Computed values

Task: estimate the DFT-r2SCAN result for a free-standing 2D crystal of NbOTe.
Answer: density of states within about 0.2 eV of the Fermi level 1.016 states/eV per atom

Q: What does PBE+D3(BJ) give for In$_4$Se$_3$S in Cm (+1.5% isotropic strain within the (100) plane)?
A: The volume is 29 Å³ per atom.

Task: estimate the DFT-PBEsol result for Si5C3Ge2 in R3m (at 2.5 GPa).
Answer: lattice constant a 3.026 Å, lattice constant c 50.13 Å, density 4.032 g/cm³, mean distance to the nearest neighbour 2.071 Å, shortest distance from Ge to its first shell of neighbours 2.439 Å and longest distance from Ge to its first shell of neighbours 3.026 Å

Task: estimate the DFT-PBE result for 2H-gallium monoarsenide.
Answer: calculated smallest direct gap 0.172 eV
In the lab, GaAs (sphalerite, F-43m) shows a band gap of 1.43 eV (at Γ).

Q: What does DFT-PBE give for SrCaSn$_2$O$_6$ in P4/mmm?
A: The volume is 14 Å³ per atom.

Q: What does DFT-PBE give for CdZnSc4O8 in F-43m?
A: The mean electron effective mass is 0.38 electron masses.

Q: What does HSE06@PBE give for MgHgS$_2$ in R3m?
A: The calculated band gap is 1.8 eV.

Task: estimate the GW (G₀W₀@PBE) result for ZnSiN$_2$ (zinc silicon nitride) in P3m1.
Answer: calculated smallest direct gap 1.801 eV

Task: estimate the DFT-PBEsol result for HfNb2N3 in P-3m1 (on the lattice of TiNb2N3).
Answer: density of states within about 0.2 eV of the Fermi level 0.388 states/eV per atom

Q: What does SevenNet-0 (machine-learned potential) give for Cu2PbO2 in C2/c?
A: The formation energy is -0.7 eV per atom.

Task: estimate the PBE+SOC result for ScTaC$_2$ in R$\bar{3}$m.
Answer: density of states within about 0.2 eV of the Fermi level 0.143 states/eV per atom

Task: estimate the DFT-PBEsol result for RhCo$_3$ in P$\bar{6}$m2 (P = 5 GPa).
Answer: volume 11 Å³ per atom

Task: estimate the HSE06@PBE result for Cs$_2$PbSe$_3$ in C2/m (P = 1.5 GPa).
Answer: calculated smallest direct gap 0.994 eV

Q: What does DFT (LDA) give for FeAl in Pm-3m?
A: The net magnetic moment is 0.4 μB per atom.

Q: What does DFT-r2SCAN give for Ag2Nb3S6Te in Amm2 (+1.5% biaxial strain in the (001) plane)?
A: The longest distance from Ag to its first shell of neighbours is 2.609 Å and the strain normal to the (001) plane is -0.848 %.

Q: What does DFT-r2SCAN give for SnSi$_3$Ge$_4$ in Cm (-0.8% isotropic strain within the (001) plane)?
A: The volume is 23 Å³ per atom.

Task: estimate the DFT (LDA) result for TaMo$_5$N$_6$ in C2/m (+1% isotropic strain within the (001) plane).
Answer: volume 10 Å³ per atom

Task: estimate the GFN1-xTB (tight binding) result for InGa$_3$N$_4$ in P3m1 (uniaxial strain ∥ [0001]: -3%, transverse dimensions constant).
Answer: energy relative to the unstrained cell 7.759 meV/atom and uniaxial stress, positive in tension -6.059 GPa

Task: estimate the DFT (LDA) result for BaLaTi2O6 in Fm-3m.
Answer: volume 12 Å³ per atom

Q: What does HSE06@PBE give for SnGe$_2$O$_6$ in C222 (same cell size and shape as SnSi$_2$O$_6$)?
A: The calculated band gap is 4.6 eV.

Q: What does DFT-PBEsol give for Zn$_3$In$_2$GeO$_8$ in Cm?
A: The calculated smallest direct gap is 0.945 eV.

Task: estimate the optB88-vdW result for BiTaTe$_4$ in P$\bar{6}$m2 (uniaxial strain ∥ [11$\bar{2}$0]: -1.5%).
Answer: density of states within about 0.2 eV of the Fermi level 0.883 states/eV per atom

Task: estimate the DFT-PBEsol result for MoNbTi2O8 in C2/m (-2% biaxial strain in the (010) plane).
Answer: lattice constant a 9.253 Å, lattice constant b 5.981 Å, lattice constant c 4.628 Å, density 5.350 g/cm³, mean distance to the nearest neighbour 1.959 Å and shortest distance from O to its first shell of neighbours 1.956 Å

Task: estimate the DFT-PBE result for Cu2GaAlO4 in C2/m (-1% biaxial strain in the (001) plane).
Answer: energy relative to the unstrained cell 3.072 meV/atom

Task: estimate the MACE-MPA-0 (machine-learned potential) result for Cu$_2$TlS$_2$ in I4/mmm.
Answer: volume 20 Å³ per atom
Experimentally, Cu2TlS2 (I4/mmm) has a volume of 19.09 Å³/atom (diffraction).

Task: estimate the DFT-PBE result for Ta$_3$NbCo$_8$ in R3m (+3% isotropic strain within the (0001) plane).
Answer: volume 13 Å³ per atom

Q: What does PET-OMAD-S (machine-learned potential) give for InYAlN$_3$ in Cm?
A: The lowest optical phonon at the zone centre (negative if imaginary) is 79.56 cm⁻¹.

Q: What does DFT-PBEsol give for MgHgH$_3$F in Amm2 (P = 4 GPa)?
A: The lattice constant a is 3.033 Å, the lattice constant b is 6.283 Å, the lattice constant c is 6.897 Å, the density is 6.239 g/cm³, the mean distance to the nearest neighbour is 1.860 Å and the shortest distance from H to its first shell of neighbours is 1.759 Å.

Task: estimate the DFT-PBEsol result for Li$_2$BiNbO$_6$ in R3 (remark: doubtful).
Answer: hole mass (harmonic mean over directions) 2.174 m_e

Q: What does PET-MAD-S 1.6 (machine-learned potential) give for SrLa in P$\bar{6}$m2?
A: The formation energy is 0.1 eV per atom.

Q: What does DFT-r2SCAN give for Bi$_2$CoAlO$_6$ in R3?
A: The formation energy is -1.8 eV per atom.

Q: What does DFT-PBEsol give for Ti$_2$CN in Cm?
A: The volume is 10 Å³ per atom.